{"formula": "hcp Cd", "sg": "P6₃/mmc", "xc": "B3LYP", "second-order elastic constant C33 [GPa]": 30.4, "second-order elastic constant C44 [GPa]": 11.4, "second-order elastic constant C66 [GPa]": 16.0, "measured": "C33 50.85 GPa (single crystal, 300 K), C44 18.5 GPa (hcp, single crystal), C66 36.5 GPa (hexagonal, single crystal)"}
{"formula": "Heusler Ni₂NbAl", "xc": "AM05", "E_f [eV atom⁻¹]": -0.45}